We ran r2SCAN on corundum-type In2O3 [R-3c] and found that its average volume per atom is 12.8 Å^3/atom. In the lab, it shows a volume of 12.61 Å³/atom (diffraction).

We ran PBE on Al3GaPAs2Sb [Cm] and found that its bulk modulus B0 is 63 GPa.